Simulation summary

formula, space group, case, method, remark, result, expt.
211 MAX phase Ta2AlC, -, "substitutional Co impurity at the Al site, 1 in 8", HSE06 hybrid DFT, -, density of states within about 0.4 eV of the Fermi level 0.281 states/eV per atom; spin polarisation near the Fermi level -6.57 %; net spin moment of the cell 2.673 μB; largest spin moment on one atom 2.448 μB, -
Ti3Bi, Pm-3n, -, r2SCAN meta-GGA, -, density of states within about 0.4 eV of the Fermi level 1.424 states/eV per atom, -
MgMnF4, C2/c, "(001) surface, 7.3 Å film", HISS, -, largest spin moment on one atom 4.376 μB, -
tetragonal MgV2O4, I4_1/amd, "substitutional Pd impurity at the vanadium site, 1 in 8", r2SCAN-L, -, density of states within about 0.4 eV of the Fermi level 0.452 states/eV per atom; spin polarisation near the Fermi level 1.14 %; net spin moment of the cell 1.245 μB; largest spin moment on one atom 1.740 μB, -
M'-type LuTaO4, -, -, r2SCAN meta-GGA, -, lattice constant a 5.055 Å; lattice constant b 5.426 Å; lattice constant c 5.232 Å, "a = 5.237, b = 5.424, c = 5.058 Å (M'-type fergusonite, P2/a, ceramic, P2/a setting, powder XRD, on the paper's own axes)"
orthorhombic SiGeC2, Pmn2_1, -, GFN1-xTB (tight binding), -, electron effective mass 0.39 m_e, -
BaZn2GeSi, I4mm, "neutral Zn-on-Si antisite, 25-atom cell, from the pure elements", HSE06 hybrid DFT, doubtful: it includes the strain energy of another functional's geometry, formation energy 0.29 eV, -
AuCuSi, F-43m, "(110) surface, 6.1 Å film", DFT (PBEsol), -, surface energy 1.07 J/m2, -